Simulation summary

| crystal | space group | measured | method | calculated Eg^dir [eV] |
|---|---|---|---|---|
| SnS2 | I-42d | SnS2 (P-3m1): smallest direct gap = 2.88 eV (optical measurement) | HSE06 hybrid DFT | 2.636 |